Simulation summary

Crystal	Symmetry	System	Functional	Remark	Result	experiment
Fe7Al3	C2/m	-	r2SCAN	-	calculated band-gap energy 0.00 eV	-
Ba5Mo2N7	#2	-	r2SCAN	-	shear modulus μ 27 GPa; Young's modulus E 71 GPa	-
Mg2Nb2O7	#12	-	HSE06	-	calculated Eg (direct) 5.13 eV	-
Sc8ZrN6	R-3	-	r2SCAN	-	smallest principal value of the phonon-limited resistivity tensor at 300 K 17.54 uOhm cm	-
Fe8Co2Ga	#12	-	PBEsol	-	smallest principal value of the phonon-limited resistivity tensor at 300 K 6.34 uOhm cm; average current spin polarisation with electron–phonon scattering alone 88 %; magnitude of the mean spin polarization P of the phonon-limited conductivity 88 %; max. current spin polarization P_max over all directions (e–ph scattering only) 92 %	-
SbSeI (antimony selenide iodide)	#62	(201) surface plane	r2SCAN+rVV10	-	γ_surf 0.22 J m-2	-
ZnNiF6	#148	-	r2SCAN	-	bulk modulus K 48 GPa	-
SnS (stannous sulfide)	#62	-	strained cells' levels (r2SCAN, without spin-orbit coupling)	-	electron DP constant 6.2 eV	-
Fe3Co3Ga2B	#189	-	r2SCAN	-	enthalpy of formation -0.14 eV atom⁻¹	-
CaB2C6	#42	-	r2SCAN+rVV10	-	lattice contribution to the thermal conductivity at 300 K, maximized over direction (Boltzmann equation, r2SCAN functional) 79.88 W/(m·K)	-
ZnCrP2O7	P21/c	-	r2SCAN+U	-	bulk modulus K 95 GPa	-
SrRhBi	#14	-	Meep, on r2SCAN+rVV10	-	extinction ratio of the wire grid at 365 nm 20.9 dB; pass-axis transmittance of the wire grid at 365 nm 65 %	-
Zn2GeSe4	#121	-	HSE06	-	net magnetization 0.00 μB/atom	-
In5Te	#8	-	r2SCAN	-	net magnetization 0.00 μB/atom	-
LiBeB	#11	-	r2SCAN+rVV10	-	bulk modulus K 55 GPa	-
zinc blende magnesium monosulfide	-	-	r2SCAN	-	hydrostatic piezoelectric strain constant 0.0 pC/N; largest shear piezoelectric strain constant 9.4 pC/N; maximum thickness-shear mode (TSM) coupling k² 4.9 %; clamped-film sensing figure of merit 5.4 GV/m	-
ZrGeTe4	Cmc21	-	r2SCAN+rVV10	-	volume per atom 29.9 Å³ per atom	volume = 29.04 Å³/atom (150 K, diffraction)
ferroelectric LiTaO3	R3c	-	G0W0 with the Bethe-Salpeter equation (from r2SCAN)	-	calculated G0W0+BSE optical gap 5.31 eV; lowest direct exciton energy (G0W0+BSE) 5.34 eV; calculated binding energy of the exciton associated with the optical gap 0.65 eV	band gap = 4.7 eV
HoCoSi2	#63	(001) surface plane, spin polarization neglected	r2SCAN	-	γ_surf 1.60 J m-2	-
TiW3	#71	-	r2SCAN	-	energy width of the hyperbolic regime 0.00 eV; chroma in the L*a*b* color space 3; perceptual lightness L* 80; a* 1; b* component in CIE L*a*b* color space 3; smallest principal value of ħω_p 4.89 eV	-
RbLiO	#62	-	optB86b-vdW	with a line 70% as strong at 314 cm⁻¹	frequency of the most intense Raman mode above 50 cm⁻¹ 511 1/cm	-
ordered Mg0.5Cd0.25Zn0.25S	#121	-	a thermal average over PBEsol's bands (fitted to HSE06's)	-	electron conductivity mass m*c from the HSE06 band structure 0.245 m₀	-
AgZnGaTe3	#81	(001) surface plane	r2SCAN+rVV10	-	γ_surf 0.43 J m-2	-
HfNi2Al5	#139	(101) surface plane, spin polarization neglected	r2SCAN+rVV10	-	E_vac − EF 4.55 eV	-